Crystal & Space group & System & Method & Remark & Result & experimental value \\
\hline
ordered W0.5Mo0.5Se2 & P-6m2, No. 187 & +1.6% biaxial strain in the (0001) plane & LDA & - & electron band mass 0.52 m_0 & - \\
TaSbO5 & I4mm, No. 107 & - & PBE & - & average volume per atom 19 A^3/atom & - \\
chalcopyrite AgGaTe2 & - & - & r2SCAN & - & polycrystalline shear modulus in the Voigt-Reuss-Hill approximation 18.24 GPa; VRH Young's modulus 48.44 GPa; elastic stiffness constant C11 63.42 GPa; elastic stiffness constant C12 38.13 GPa; elastic stiffness constant C13 39.55 GPa & - \\
Sr2ZrTiO6 & Amm2, No. 38 & started as Amm2 & mBJ & - & theoretical Eg 3.7 eV & - \\
ordered HgS0.5Se0.5 & R3m, No. 160 & - & PBEsol & - & lowest optical phonon frequency at Γ (imaginary shown as negative) 22.20 cm-1 & - \\
BaTiS3 & Pm-3m & - & MACE-MPA-0 (machine-learned potential) & - & formation energy from the elements -1.6 eV atom⁻¹ & - \\
Zr6CoAl2 & P-62m, No. 189 & - & PBE & doubtful: the k-mesh, or the interpolation on it, may be too coarse & D(E) averaged from about 0.2 eV below to about 0.2 eV above EF 1.148 states/eV per atom & - \\
In4BP5 & Cm, No. 8 & - & GFN1-xTB (tight binding) & without LO-TO splitting & top zone-centre optical mode 638 cm-1 & - \\
EuSrTi2O6 & I-42m, No. 121 & +1% biaxial strain in the (100) plane & PBEsol & doubtful & D(E) averaged from about 0.2 eV below to about 0.2 eV above EF 0.594 states/eV per atom; DOS spin polarization near EF 68.43 % & - \\
InGa4AlN6 & P3m1, No. 156 & - & PBEsol & - & hole eff. mass (directional harmonic avg.) 0.595 m_0 & - \\
InBr & Cmcm & - & HSE06@PBE & - & theoretical smallest valence-to-conduction band gap at the same k-point 1.910 eV & smallest direct gap 2.33 eV (2 K, polarised reflection) \\
TaNb3N4 & C2 & +2.25% shear strain between [100] and [001] & PBE & - & theoretical smallest valence-to-conduction band gap at the same k-point 0.533 eV & - \\
simple cubic Sb & - & - & LDA & - & ⟨vF⟩ 15.94 10⁵ m/s & - \\
2H-TaS2 & - & - & PBE & - & D(E) averaged from about 0.2 eV below to about 0.2 eV above EF 0.748 states/eV per atom & - \\
InAl2P3 & P3m1, No. 156 & - & PBE & - & lattice constant a 3.995 Å; unit-cell edge length c 9.807 Å; density 3.205 g cm⁻³; mean nearest-neighbor separation 2.407 Å & - \\
Co3Pt2Cu3 & P4mm, No. 99 & -3% biaxial strain in the (001) plane & SevenNet-l3i5 (machine-learned potential) & - & strain energy 16.37 meV per atom; mean in-plane normal stress in the tension-positive convention -7.180 GPa & - \\
TaN & P6_3/mmc, No. 194 & - & AM05 & - & average volume per atom 11 A^3/atom & TaN (P6/mmm): volume 11.28 Å³/atom (diffraction) \\
ordered In0.25Al0.75N & P3m1, No. 156 & -2.4% uniaxial strain along [0001] & PET-OMat-S (machine-learned potential) & without LO-TO splitting & top zone-centre optical mode 813 cm-1 & - \\
CuMgS2 & C2/m & - & PET-OMAD-S (machine-learned potential) & - & K0 63 GPa & - \\
Ba2CoWO6 & Fm-3m & - & MACE-MPA-0 (machine-learned potential) & - & polycrystalline shear modulus in the Voigt-Reuss-Hill approximation 33.25 GPa; VRH Young's modulus 91.09 GPa; elastic stiffness constant C11 132.2 GPa; elastic stiffness constant C12 108.6 GPa; elastic stiffness constant C44 64.45 GPa; νH 0.370 & - \\
SnZn3Hf4O12 & Im-3, No. 204 & - & PBEsol & - & average volume per atom 12 A^3/atom & - \\
Li2CuSb & F-43m, No. 216 & +2% biaxial strain in the (001) plane & PET-MAD-S 1.6+D3(BJ) (machine-learned potential) & - & lowest optical phonon frequency at Γ (imaginary shown as negative) 128.2 cm-1 & - \\
La2NiSiSe6 & P4/mmm, No. 123 & - & HSEsol & - & theoretical Eg 0.0 eV & - \\
KPt2S3 & R-3m, No. 166 & - & PBEsol & doubtful & low-frequency dielectric constant 12 & - \\
BiVSe4 & P-6m2, No. 187 & - & r2SCAN+rVV10 & - & formation energy from the elements -0.3 eV atom⁻¹ & - \\
K2ZnZrS4 & F-43m, No. 216 & - & PBE & - & electron band mass 0.50 m_0 & - \\
Mn2NiO3 & P-3m1, No. 164 & - & HSEsol & - & maximum site-projected spin moment 4.196 μ_B & - \\
Ta3PdSi4 & Pm, No. 6 & - & MACE-MPA-0 (machine-learned potential) & doubtful: it relaxed to a cell whose proportions differ from the given one's by over 8% & formation energy from the elements -0.3 eV atom⁻¹ & - \\
Rb2YTe2F & Cmmm & - & HSE06@PBE & - & theoretical smallest valence-to-conduction band gap at the same k-point 2.197 eV & - \\
Sr2GaNbO6 & Fm-3m & - & RPBE & doubtful & hole eff. mass (directional harmonic avg.) 1.249 m_0 & - \\
TaW2ReSe8 & Pmm2, No. 25 & +1.6% uniaxial strain along [001], other dimensions held & PBE & - & magnetic moment 0.0 μ_B/atom & - \\
ordered Cd0.5Zn0.5S & R3m, No. 160 & - & PET-MAD-S 1.6+D3(BJ) (machine-learned potential) & - & formation energy from the elements -0.9 eV atom⁻¹ & - \\